| compound | space group | case | theory | cell volume per atom [Å3/atom] | lab value |
|---|---|---|---|---|---|
| ordered Ba0.2Sr0.8O | I4/mmm, No. 139 | - | r2SCAN+rVV10 | 17.9 | - |
| YRb3Cl6 | P21/c, No. 14 | - | HSE | 35.1 | - |
| MnAuF6 | I4/mmm | - | r2SCAN+U | 17.3 | - |
| Tc3Nb3Rb2Te6 | P-6, No. 174 | - | GGA-PBEsol | 27.5 | - |
| KGeH3 | R3m, No. 160 | - | r²SCAN | 18.7 | - |
| MgK2C4 | Pn-3m, No. 224 | - | r²SCAN | 20.7 | - |
| Be16Ni7Mg6 | Fm-3m, No. 225 | - | r²SCAN | 10.8 | - |
| BeCu2YSi | I4mm, No. 107 | - | GGA-PBE | 15.0 | - |
| Li3FeSe2I2 | P-4m2 | - | HSE | 27.1 | - |
| LuMn5Bi6 | R3m | - | r²SCAN | 25.6 | - |
| Ni9Nb2Ti | I4/mmm, No. 139 | - | r²SCAN | 11.9 | - |
| P4N2H6S4 | P1, No. 1 | - | r2SCAN+D4 | 16.7 | - |
| Co2Re3MoP3 | Amm2, No. 38 | nonmagnetic calculation | r²SCAN | 12.5 | - |
| FeN2 | Pnnm, No. 58 | nonmagnetic calculation | r²SCAN | 7.5 | - |
| TiLuSi | P4/nmm, No. 129 | - | r²SCAN | 19.5 | - |
| Cu7Na2S8 | R-3m, No. 166 | - | r²SCAN | 17.0 | - |
| HgI2 | Pa-3, No. 205 | - | vdW-DF3-opt2 | 42.9 | HgI2 (P42/nmc): volume = 39.46 Å³/atom (diffraction) |
| TiCsBr3 | P-6m2, No. 187 | - | r2SCAN+rVV10 | 31.3 | TiCsBr3 (P63/mmc): volume = 32.27 Å³/atom (diffraction) |
| SnBaNa2Te4 | I-42m, No. 121 | - | HSEsol | 32.7 | - |
| FeLi3O4 | P2/c, No. 13 | - | r2SCANh | 8.0 | - |
| Nb9Se | P21/m, No. 11 | - | r2SCAN+rVV10 | 17.8 | - |
| Sr2TeBr2 | P-3m1, No. 164 | - | r²SCAN | 37.1 | - |
| AgMg2 | I4/mcm, No. 140 | - | r²SCAN | 20.4 | - |
| MnNi2TeO6 | R3, No. 146 | - | r²SCAN | 10.8 | - |